DFT results

With DFT-PBE, we obtain for a Ti-for-Ta substitution (site 3 of 3) in tantalum niobium carbide Ta5NbC6 in P2/m, no. 10 (1 out of 10) an energy of substitution of -0.81 eV.
With DFT-PBEsol, we obtain for the Co-Ag-Al compound CoAg2Al3 in P3m1, no. 156 a cell length a of 2.842 Å and a cell parameter along the c axis of 12.88 Å.
With HSE06@PBE, we obtain for the (100) surface of β-Ga2O3 in C2/m (6.0 Å film) a calculated bandgap of 3.97 eV. Measurements on bulk Ga2O3 (β, C2/m) find an optical gap of 4.7 eV (single crystal, (100) face, UV transmission).
Calculations on the (110) facet of β-SbO2 in C2/c, no. 15 (thickness t = 10.1 Å) with PET-OMAD-S (machine-learned potential) yield a surface energy γ of 1.17 J m⁻².
Calculations on Tl3AsSeS2 in Cm, no. 8 with DFT-r2SCAN yield a formation energy of -0.40 eV per atom.
Calculations on the Li-Tl-In compound Li5TlIn in R3m, no. 160 with DFT (LDA) yield a cell length a of 4.558 Å, a cell parameter along the c axis of 19.74 Å, a ρ_calc of 4.965 g/cc, an average nearest-neighbour interatomic distance of 2.741 Å and a shortest nearest-neighbor distance of 2.720 Å.
With DFT-PBEsol, we obtain for the (10-10) facet of hafnium silicide HfSi in P6_3/mmc, no. 194 (thickness t = 9.7 Å) a work function φ of 4.52 eV.
Calculations on the (11-20) facet of palladium platinum telluride PdPtTe2 in R3m, no. 160 (thickness t = 8.0 Å) with PET-OMAD-S (machine-learned potential) yield a surface energy γ of 0.76 J m⁻².
Calculations on a sheet of WSeS in P-3m1 (1 layer) with LAK (remark: doubtful) yield an electron affinity χ of 3.18 eV.
With DFT-PBE, we obtain for ordered ZrGe0.5Si0.5O4 in I-4, no. 82 a cell length a of 4.844 Å, a cell parameter along the c axis of 10.66 Å, a ρ_calc of 5.459 g/cc, an average nearest-neighbour interatomic distance of 1.801 Å and a mean interatomic distance between zirconium and its 8 nearest neighbouring atoms of 2.226 Å.
With DFT-r2SCAN, we obtain for a S-for-As substitution in InGa2PAs2 in Imm2, no. 44 (10% S-doped) a cell length a of 4.068 Å, a cell length b of 12.16 Å, a cell parameter along the c axis of 5.768 Å, an average nearest-neighbor distance at the 4-coordinate dopant site of 2.531 Å and a change in average atomic volume of 0.794 %.
With DFT-PBE, we obtain for a two-dimensional structure of VSnS3Se in P2_1/m, no. 11 (1 ML) a DOS near EF (about ±0.2 eV) of 0.470 states/eV per atom, a spin polarization near the Fermi level of 57.64 % and a highest spin moment of any atom of 1.034 μB.
With HSE06@PBE, we obtain for ordered Mg0.5Zn0.5SnO3 in R3, no. 146 a calculated bandgap of 3.79 eV.
With PBE+D3(BJ), we obtain for GeO2 in P6422 a V/N of 16.6 Å³/atom. As measured, GeO2 (P42/mnm) has a volume of 9.22 Å³/atom (diffraction).
Calculations on a two-dimensional structure of CrSeTe in P3m1, no. 156 (1 ML) with vdW-DF-cx (remark: doubtful) yield a work function φ of 5.15 eV.
With DFT-PBE, we obtain for wurtzite ZnSe a formation energy of -0.71 eV per atom. In the lab, ZnSe (F-43m) shows a formation enthalpy of -163 kJ/mol (298 K).
Calculations on the (110) facet of manganese platinum arsenide MnPtAs in F-43m, no. 216 (thickness t = 10.5 Å) with DFT-PBEsol yield a surface energy γ of 1.28 J m⁻².
With revPBE, we obtain for the Ca-Mg-Fe-Co compound CaMg9FeCo in P-6m2, no. 187 a calculated bandgap of 0.00 eV.
Calculations on a (001)-oriented film of Ag-Cu-Sn compound AgCuSn (thickness ≈ 13 Å) with DFT-PBEsol yield a work function φ of 4.54 eV.
With DFT-PBE, we obtain for the (11-20) facet of cesium sodium bromide Cs2NaBr3 in P-3m1, no. 164 (thickness t = 7.1 Å) a valence band maximum below the vacuum level of 5.27 eV.
Calculations on the Cu-Al compound Cu15Al4 in P4/mmm, no. 123 with DFT-r2SCAN yield a DOS near EF (about ±0.4 eV) of 0.299 states/eV per atom.
With RPBE+D3, we obtain for the (11-20) facet of InGaNSb in P3m1, no. 156 (thickness t = 5.8 Å) (remark: doubtful: it includes the strain energy of another functional's geometry) a surface energy γ of 0.47 J m⁻².
Calculations on the (100) facet of manganese vanadium oxide MnVO4 in Cmmm, no. 65 (thickness t = 12.6 Å) with DFT (LDA) yield a work function φ of 6.60 eV.
Calculations on a two-dimensional structure of Ge2Sb2Se5 in P-3m1, no. 164 (2-layer stack) with DFT (LDA) yield a valence band maximum below the vacuum level of 5.24 eV.
Calculations on Ni3IrSi4 in Pm with DFT-PBEsol yield a DOS near EF (about ±0.4 eV) of 0.284 states/eV per atom.
Calculations on the (10-10) facet of aluminum nitride AlN (thickness t = 10.8 Å) with PBEsol+D3(BJ) yield an electron affinity χ of 3.04 eV. When AlN (P63mc) is measured, the electron affinity is 1.9 eV.
With DFT-PBE, we obtain for SnGeSeTe in R3m a G_Hill of 21.64 GPa, a Hill-averaged Young's modulus of 53.23 GPa, a C11 of 79.84 GPa, a C12 of 19.80 GPa and a C13 of 20.24 GPa.
With DFT-PBEsol, we obtain for ordered Hf0.5Ti0.5O2 in I-4m2, no. 119 (remark: doubtful) a CBM effective mass of 0.75 m_e.
With DFT-PBEsol, we obtain for the (11-20) surface of CaAgAs in P63/mmc (4.4 Å film) a valence band maximum below the vacuum level of 4.08 eV.
Calculations on the (11-20) surface of delta′-NbN in P63/mmc (9.0 Å film) with DFT-PBEsol yield a work function φ of 3.96 eV. Measurements on NbN (phase not stated) find a work function of 3.92 eV.
Calculations on Al3BP4 in P-43m with DFT-r2SCAN yield a highest Γ-point phonon frequency of the simulation cell of 573.1 cm^-1 and a BP–AlP mixing energy (F-43m endmembers as reference) of 171.8 meV per atom.
With DFT-PBE, we obtain for a two-dimensional structure of ordered Sb2Se0.5Te2.5 an electron affinity χ of 4.42 eV.